Calculated properties

| crystal | symmetry | theory | volume [Å³/atom] | measured |
|---|---|---|---|---|
| Ba2La2Cu5Au | P-3m1 | r²SCAN | 27 | - |
| intermetallic CsNb₃Sn₅ | P6/mmm, hexagonal | r2SCAN+rVV10 | 25 | - |
| cesium barium magnesium hydride (Cs₂BaMgH₆) | Fm3̄m, cubic | r²SCAN | 20 | - |
| CsNa2Hf6N9 | C2/m | r²SCAN | 14 | - |
| rubidium indium telluride (RbIn₂Te₄) | Cmce, orthorhombic | r2SCAN+rVV10 | 37 | - |
| CaPbZnWO₆ | Pc, monoclinic | r2SCAN+rVV10 | 12 | - |
| ordered Sb₂Te₀.₅Se₂.₅ | Pmn2₁, orthorhombic | r2SCAN+rVV10 | 29 | - |
| magnesium tungsten oxide (Mg₃W₂O₁₀) | P4₂/mnm, tetragonal | r2SCAN+U | 11 | - |
| ilmenite-type lithium metaarsenate | R3̄, rhombohedral | r2SCAN+rVV10 | 9 | volume = 9.48 Å³/atom (diffraction) |
| intermetallic MgAu₁₄Ga | P4/mmm, tetragonal | r²SCAN | 17 | - |
| vanadium diantimonide (VSb₂) | I4/mcm, tetragonal | r²SCAN | 21 | volume = 20.18 Å³/atom (293 K, diffraction) |
| Zn₂₃SiSe₁₈S₆ | Cm, monoclinic | r2SCAN+rVV10 | 22 | - |
| lanthanum ytterbium aluminum bromide (La₂YbAlBr₃) | P4/mmm, tetragonal | r2SCAN+rVV10 | 32 | - |
| intermetallic Sc₃Ta₃Os₈Sn₂ | Pm3̄m, cubic | r2SCAN+rVV10 | 16 | - |
| InAlO3 | R-3 | HSE | 10 | - |
| Ca15AgIn31GeO64 | R3m | r²SCAN | 14 | - |
| manganese indium nitride (Mn₂InN) | P4/nmm, tetragonal | r²SCAN | 14 | - |
| strontium beryllium oxide (SrBe₄O₅) | P321, trigonal | r²SCAN | 10 | - |
| zinc germanide (Zn₁₅Ge) | P6̄m2, hexagonal | r2SCAN+rVV10 | 15 | - |
| Li₁₆Ni₄CrO₄(PO₄)₇ | P1, triclinic | r2SCAN+U | 11 | - |
| intermetallic Ag₁₇Bi | C2/m, monoclinic | r²SCAN | 18 | - |
| r-boron nitride | R3m, rhombohedral | r2SCAN+D4 | 9 | BN (F-43m): volume = 5.91 Å³/atom (diffraction) |
| LiCuMgSnS4 | I-4 | HSE | 22 | - |
| zinc aluminum selenide (Zn₂Al₂Se₅) | P2₁, monoclinic | r²SCAN | 24 | - |